Benchmark for NiAs-type CrTe (P63/mmc)

Net moment
- experiment: 1.25 μB (saturation moment per atom, 0 K)
- experiment: 1.2 μB (saturation moment per atom, hexagonal pyrrhotite structure, 0 K)
- calculated, revPBE: 1.817 μB/atom
- calculated, DFT-PBEsol: 1.71 μB/atom
- calculated, HSEsol: 1.99 μB/atom
- calculated, r2SCAN+SOC: 2.002 μB/atom
- calculated, DFT-PBE: 1.918 μB/atom
- calculated, HSE03: 1.997 μB/atom
- calculated, MS0: 2 μB/atom
- calculated, LDA (VWN): 1.861 μB/atom
- calculated, DFT (r2SCAN): 2 μB/atom
- calculated, PBEsol+SOC: 1.706 μB/atom
- calculated, DFT (LDA): 1.717 μB/atom
- calculated, revTPSS: 1.969 μB/atom
- calculated, MS2: 1.816 μB/atom
- calculated, hybrid DFT (HSE06): 1.998 μB/atom

Volume
- experiment: 21.31 Å³/atom (diffraction)
- calculated, DFT (LDA): 20.51 Å³/atom
- calculated, DFT (r2SCAN): 23.75 Å³/atom
- calculated, SevenNet-l3i5 (machine-learned potential): 23.31 Å³/atom
- calculated, MS-PBEl: 23.5 Å³/atom
- calculated, optB86b-vdW: 22.06 Å³/atom
- calculated, vdW-DF-cx: 22.86 Å³/atom
- calculated, SevenNet-0 (machine-learned potential): 23.34 Å³/atom
- calculated, hybrid DFT (HSE06): 23.71 Å³/atom
- calculated, MS0: 23.19 Å³/atom
- calculated, BLYP: 25.4 Å³/atom
- calculated, BEEF-vdW: 24.39 Å³/atom
- calculated, DFT-PBEsol: 20.92 Å³/atom
- calculated, DFT-PBE: 23.18 Å³/atom
- calculated, PET-OMat-S (machine-learned potential): 23.28 Å³/atom